r²SCAN predicts that Sr$_2$ZnSnN$_2$ (P4mm) has a bulk elastic modulus of 65 GPa. r2SCAN+rVV10 predicts that Sr$_3$P$_2$H$_4$ (R$\bar{3}$m) has an atomic volume of 19.7 Å³/atom. In the lab, PbO2 (P42/mnm) shows a volume of 13.87 Å³/atom (diffraction). r²SCAN gives rutile plumbic oxide an atomic volume of 14.2 Å³/atom. r²SCAN gives Mn$_2$Co$_8$Ir$_{10}$B (R$\bar{3}$m) a density ρ of 15.41 g/cc, an E$_{compound}$ − E$_{competing}$ phases of 85 meV/atom, an E$_{coh}$ per atom of 5.84 eV/atom and a DOS at the Fermi level of 0.63 per eV per atom. SCAN predicts that spinel MgV$_2$O$_4$ has a calculated minimum direct band gap of 0.89 eV. r²SCAN predicts that CaAgTlIn (P2$_1$/m) has a density ρ of 7.77 g/cc, an E$_{compound}$ − E$_{competing}$ phases of 55 meV/atom, an E$_{coh}$ per atom of 2.67 eV/atom and a DOS at the Fermi level of 0.40 per eV per atom. GGA-PBEsol predicts that LaPt (P6$_3$/mmc) has a density ρ of 10.80 g/cc, an E$_{compound}$ − E$_{competing}$ phases of 49 meV/atom and a DOS at the Fermi level of 0.57 per eV per atom. r²SCAN gives the (001) face of Ag$_2$HgGeS$_4$ (I$\bar{4}$2m) a surface energy σ of 0.30 J/m^2. HSE gives Lu$_2$BeSiO$_6$ (P2$_1$/c) a calculated VBM–CBM gap of 8.01 eV. r²SCAN gives Ho$_3$Sc$_2$Ga$_3$O$_{12}$ garnet a bulk elastic modulus of 170 GPa. r2SCAN+U gives HfVO$_3$ (R$\bar{3}$) a shear modulus of 72 GPa and a modulus of elasticity of 190 GPa. r²SCAN predicts that the (001) face of Pd$_2$HgAl (P4/mmm) (another cut) has a surface energy σ of 1.11 J/m^2. r2SCANh predicts that La$_4$OsMo$_5$O$_{24}$ (P1) (remark: the magnetic order is undecided) has a largest atomic magnetic moment of 0.68 μB, a μ$_{0M}$ of 0.05 T and an energetic preference for ferromagnetism over the lowest-lying alternative ordering of -0.2 meV per magnetic atom. r²SCAN gives YIn$_3$Se$_6$ (R3) a net magnetic moment μ of 0.00 μB per atom. When InS (Pnnm) is measured, the formation enthalpy is -138.1 kJ/mol (298.15 K). r²SCAN predicts that indium(II) sulfide (Pnnm) has a formation energy per atom of -0.70 eV/atom. r²SCAN gives weberite-type Na$_2$Te$_2$O$_7$ a shear modulus of 81 GPa and a modulus of elasticity of 196 GPa. r2SCAN, against HSE06's band edges predicts that interstitial H in YAsP4 (P21/m) has a formation energy of interstitial H⁺ with the Fermi level at the valence band maximum of 0.40 eV. r2SCAN+rVV10 predicts that Si$_2$C$_2$O$_3$F$_6$ (P321) has a formation energy per atom of -2.13 eV/atom. r²SCAN gives the (001) face of Ti$_3$O (Pmma) a surface energy σ of 2.19 J/m^2. r2SCAN+rVV10 gives ZnSi$_2$O$_5$ (P2/c) an atomic volume of 14.3 Å³/atom. r²SCAN predicts that CoNi2B (Pnma) has an atomic volume of 9.2 Å³/atom. r2SCAN+rVV10 predicts that the (041) surface of InTe3 (Cmcm) has a vacuum work function of 5.26 eV. Experiment gives SiC (6H, P63mc) a band gap of 2.86 eV (300 K). HSE predicts that SiC (Pbam) has a calculated VBM–CBM gap of 3.19 eV. GGA-PBEsol predicts that Mo$_7$Tc$_2$Pb (Cmcm) has a net magnetic moment μ of 0.00 μB per atom. r²SCAN gives the (110) face of MgSi$_2$O$_5$ (Pbcn) a surface energy σ of 1.19 J/m^2. HSEsol predicts that Cs24Sn7Sb2Te23 (P1) (no spin) has a formation energy per atom of -0.94 eV/atom. r²SCAN predicts that the (10$\bar{1}$2) face of HfRhAs (P6$_3$mc) has a surface energy σ of 1.86 J/m^2. HSE gives Rb$_5$LaBi$_4$Te$_{10}$ (C2/m) a calculated VBM–CBM gap of 2.01 eV. r2SCAN+rVV10 predicts that the (10$\bar{1}$) face of Na$_2$ScInS$_4$ (P2/m) has a surface energy σ of 0.51 J/m^2. r²SCAN predicts that SrLaAlGeO$_6$ (P4/nmm) has a formation energy per atom of -3.06 eV/atom. r2SCAN+rVV10 gives Y$_2$Mn$_3$Te$_3$O$_{18}$ (P321) (remark: the magnetic order is undecided) a largest atomic magnetic moment of 2.43 μB, a μ$_{0M}$ of 0.11 T and an energetic preference for ferromagnetism over the lowest-lying alternative ordering of -5 meV per magnetic atom. r²SCAN gives KBaSiTe$_3$ (C2/m) a density ρ of 3.88 g/cc, an E$_{compound}$ − E$_{competing}$ phases of 16 meV/atom and an E$_{coh}$ per atom of 3.52 eV/atom.